LDA gives the (110) face of zinc blende gallium mononitride [F-43m] (slab thickness = 7.9 Å) (remark: doubtful: it includes the strain energy of another functional's geometry) a surface formation energy of 2.13 J/m^2. r2SCAN gives the (001) surface of ZrTi2N3 [Immm] (4.6 Å film) a computed band gap of 0.00 eV. r2SCAN gives the (100) face of ordered Zr$_{0.5}$Ti$_{0.5}$GeSi [C2] (slab thickness = 8.7 Å) an electron work function of 4.04 eV. PBEsol predicts that the (010) face of ordered Ge$_{0.5}$Si$_{0.5}$O$_2$ [P2$_1$2$_1$2] (slab thickness = 7.0 Å) (remark: doubtful: it includes the strain energy of another functional's geometry) has a surface formation energy of 1.54 J/m^2. non-SCC DFTB+LJ (tight binding) predicts that an isolated sheet of 3R-moly disulfide [R3m] (3 layers thick) has a harmonic mean of the directional hole effective masses of 0.610 mₑ. PBEsol gives the (010) face of ordered Sn$_{0.25}$Si$_{0.75}$ [Fmm2] (H-terminated 4.8 Å slab) a z$_{max}$ − z$_{min}$ of the non-H nuclei in the slab of 3.502 Å and a minimum pair distance r$_{min}$ (H atoms omitted) of 2.361 Å. MACE-MPA-0 (machine-learned potential) gives the (100) face of LaSi$_2$TaO$_8$ [I-4m2] (slab thickness = 10.4 Å) a surface formation energy of 0.44 J/m^2. PBE+D3 gives the (11-20) face of ordered Mg$_{0.5}$Cd$_{0.5}$Se [P3m1] (slab thickness = 8.6 Å) an electron affinity of 3.95 eV. PBE predicts that molybdenum substituting for titanium in TiNbH$_4$ [R-3m] (substitution level 1/4) (remark: doubtful: it includes the strain energy of another functional's geometry) has a substitutional energy of 1.51 eV. r²SCAN+D3(BJ) predicts that ordered In$_{0.75}$Ga$_{0.25}$S [Pm] has an electron effective mass m* of 0.20 mₑ. B3LYP gives gallium substituting for germanium (site 1 of 5) in ordered Ge$_{2.5}$Si$_{0.5}$N$_4$ [Pm] (substitution level 1/10) (remark: doubtful: a missing or small moment may come from starting with too little spin, or none) a computed widest band gap in the vicinity of the Fermi level of 3.127 eV, a net spin magnetic moment per cell of 0.000 μ_B and a maximum spin magnetic moment on a single atom of 0.224 μ_B. r2SCAN predicts that SiGeN$_2$O [Cc] (remark: doubtful: it includes the strain energy of another functional's geometry) has a ΔH$_{mix}$ relative to Ge$_2$N$_2$O (Cmc21) and Si$_2$N$_2$O (Cmc21) of 1.798 meV/atom. r2SCAN predicts that the (001) face of Ni$_3$Sn$_4$ [C2/m] (slab thickness = 10.0 Å) has an electron work function of 4.36 eV. AM05 gives ordered In$_{0.5}$Ga$_{0.5}$AlO$_3$ [R32] (remark: doubtful) a harmonic mean of the directional hole effective masses of 3.485 mₑ. PBE gives ordered Cd$_{0.6}$Zn$_{0.4}$Te [Imm2] a computed widest band gap in the vicinity of the Fermi level of 0.720 eV and a computed gap between the highest occupied and lowest unoccupied levels of 0.720 eV. In experiments on Cd0.6Zn0.4Te (alloy, F-43m), the band gap is 1.84 eV (film, 4.5 K, exciton photoluminescence plus binding energy). PBE predicts that potassium auride oxide [Pm-3m] has a G$_H$ of 14.35 GPa, an aggregate Young's modulus Y (VRH) of 35.76 GPa, an elastic stiffness coefficient c$_{11}$ of 46.40 GPa, an elastic stiffness coefficient c$_{12}$ of 11.99 GPa and an elastic stiffness coefficient c$_{44}$ of 12.71 GPa.